{"compound": "Hf3SiO8", "space_group": "Pmmm", "method": "PET-OMAD-S (machine-learned potential)", "average volume per atom [Å³ per atom]": 9.9}
{"compound": "PbZrO3", "space_group": "Amm2", "method": "vdW-DF-cx", "average volume per atom [Å³ per atom]": 14.6, "expt.": "volume 14.36 Å³/atom (diffraction)"}
{"compound": "HgZnS2", "space_group": "Cm", "system": "-0.75% biaxial strain in the (010) plane", "method": "PBEsol", "average volume per atom [Å³ per atom]": 22.0}
{"compound": "GeSi2C2", "space_group": "R3m", "method": "GFN1-xTB (tight binding)", "remark": "doubtful: it relaxed to a cell whose proportions differ from the given one's by over 8%", "average volume per atom [Å³ per atom]": 13.9}